- VSnS$_{4}$ (P$\bar{3}$m1, trigonal): vdW-DF (remark: without LO-TO splitting) top optical phonon 354 cm⁻¹
- WNbTe4 (P-6m2), at 4 GPa: DFT (PBE) calculated band gap 0.00 eV
- ordered Sc$_{0.5}$In$_{0.5}$N (R$\bar{3}$m, rhombohedral), +1.5% biaxial (0001) strain at constant perpendicular cell length: PET-OMat-S+D3(BJ) (machine-learned potential) lowest optical phonon at the zone centre (negative if imaginary) 135.2 cm⁻¹
- La$_{2}$Ag$_{4}$PbGa (R$\bar{3}$m, rhombohedral), +1.8% shear, axes [1$\bar{1}$00] and [0001]: DFT-LDA mean distance to the nearest neighbour 2.903 Å, shortest distance from Pb to its first shell of neighbours 3.121 Å, longest distance from Pb to its first shell of neighbours 3.476 Å
- Pt$_{2}$NBr (P$\bar{4}$m2, tetragonal): optB88-vdW bulk modulus 114 GPa
- CaPCl (I4mm, tetragonal): PET-OMat-S (machine-learned potential) volume 29.8 Å³ per atom
- double perovskite barium nickel tungstate, +4.5% shear, axes [110] and [001]: DFT (PBEsol) largest spin moment on one atom 1.590 μB, energy relative to the unstrained cell 7.080 meV/atom, shear stress 3.904 GPa [measured: unstrained Ba2NiWO6 (perovskite, Fm-3m): ordered moment = 2.3 μB (for Ni, neutron diffraction)]
- β-lithium aluminide: TPSS volume 15.7 Å³ per atom
- ordered Mg$_{0.25}$Zn$_{0.75}$S$_{0.75}$Te$_{0.25}$ (P3m1, trigonal): DFT (PBEsol) (remark: without LO-TO splitting) top optical phonon 362 cm⁻¹
- Ag$_{2}$CuAl$_{9}$ (P4/mmm, tetragonal), ε$_{biax}$ = +1.6% in the (001) plane: r2SCAN meta-GGA density of states within about 0.4 eV of the Fermi level 0.340 states/eV per atom, energy relative to the unstrained cell 4.373 meV/atom, mean in-plane stress, positive in tension 2.505 GPa
- Al$_{3}$Nb$_{3}$N$_{8}$ (P$\bar{6}$, hexagonal): DFT (PBE) hole mass (harmonic mean over directions) 1.398 m_e
- Pb4SnS5 (Immm): r2SCAN meta-GGA lattice constant a 4.202 Å, lattice constant b 5.947 Å, lattice constant c 21.02 Å, density 7.006 g/cm³, mean distance to the nearest neighbour 2.955 Å, shortest distance from Pb to its first shell of neighbours 2.965 Å
- YZn$_{2}$ (Fd$\bar{3}$m, cubic): r2SCAN meta-GGA volume 18.8 Å³ per atom
- ordered HgS$_{0.5}$Te$_{0.25}$Se$_{0.25}$ (P$\bar{4}$m2, tetragonal): Stillinger-Weber (force field) lowest optical phonon at the zone centre (negative if imaginary) 23.06 cm⁻¹
- ordered W$_{0.25}$Mo$_{0.75}$O$_{3}$ (Pm, monoclinic): r2SCAN+rVV10 (remark: doubtful: it includes the strain energy of another functional's geometry) energy of formation -2.10 eV per atom
- MnWCoNi (Fmmm, orthorhombic), ε$_{biax}$ = +1.5% in the (001) plane: DFT-LDA density of states at the Fermi level 1.314 states/eV per atom, energy relative to the unstrained cell 9.006 meV/atom, mean in-plane stress, positive in tension 8.645 GPa
- ordered Cs$_{0.5}$Rb$_{0.5}$I (P$\bar{3}$m1, trigonal): r2SCAN meta-GGA lowest optical phonon at the zone centre (negative if imaginary) 45.17 cm⁻¹
- Ta$_{2}$NbC$_{3}$ (Amm2, orthorhombic), same cell size and shape as Ta$_{2}$NbN$_{3}$: DFT (PBEsol) mean distance to the nearest neighbour 2.213 Å, mean distance from the C site to its 6 nearest neighbours 2.216 Å
- MgRuSn4 (I4/mcm), -2.4% biaxial strain in the (001) plane: DFT (PBE) volume 21.5 Å³ per atom [measured: unstrained MgRuSn4 (I4/mcm): volume = 21.21 Å³/atom (diffraction)]
- Zn2SSe (P3m1): DFT (PBEsol) hole mass (harmonic mean over directions) 0.337 m_e
- TiSi$_{3}$C$_{4}$ (R3m, rhombohedral): DFT-LDA (remark: doubtful: it includes the strain energy of another functional's geometry) energy of formation -0.19 eV per atom
- ordered In$_{0.8}$Al$_{0.2}$As$_{0.4}$Sb$_{0.6}$ (R3m, rhombohedral): DFT (PBEsol) volume 30.9 Å³ per atom
- PtNiSi$_{2}$ (Pmn2$_{1}$, orthorhombic): RPBE calculated band gap 0.00 eV
- Ca2Ta2O7 (Fd-3m): DFT-LDA (remark: doubtful: it includes the strain energy of another functional's geometry) energy of formation -3.43 eV per atom